Simulation summary

When skutterudite iridium triantimonide is calculated with r2SCAN0, the formation energy is -0.6 eV per atom. Experimentally, it has a formation enthalpy of -182 kJ/mol (powder, high-temperature direct synthesis calorimetry). We ran rVV10 on Ag₂In₂GeSe₆ (space group #9) and found that its formation energy is -0.3 eV per atom. We ran BLYP on potassium metavanadate (space group #57) and found that its formation energy is -2.5 eV per atom. Measurements on KVO3 (Pbcm) find a formation enthalpy of -1170 kJ/mol (orthorhombic). We ran PBE+D3 on CsTmZnTe₃ (space group #63) and found that its formation energy is -1.1 eV per atom. When BaLa₂In₂S₇ (space group #55) is calculated with LAK, the formation energy is -1.9 eV per atom. When RbInS₂ (space group #15) is calculated with r2SCAN+D3, the formation energy is -1.2 eV per atom. We ran MS2 on δ-NbNi₃ and found that its formation energy is -0.3 eV per atom. As measured, NbNi3 (Pmmn) has a formation enthalpy of -130 kJ/mol (give or take 0.049, by calorimetry). We ran r2SCAN+rVV10 on Ba9SrTi10O30 (space group P4) and found that its formation energy is -3.5 eV per atom. When Ag2MoO4 (space group Fd-3m) is calculated with DFT (r2SCAN), the formation energy is -1.3 eV per atom. In experiments on it, the formation enthalpy is -840.6 kJ/mol (298.15 K). When η-TiNi₃ (space group #194) is calculated with BLYP, the formation energy is -0.5 eV per atom. In the lab, it shows a formation enthalpy of -33.5 kcal/mol (hexagonal, 298 K). When cesium triborate (space group #19) is calculated with hybrid DFT (HSE06), the formation energy is -2.5 eV per atom. We ran r2SCAN+D4 on iron pyroborate (space group #2) and found that its formation energy is -2.0 eV per atom.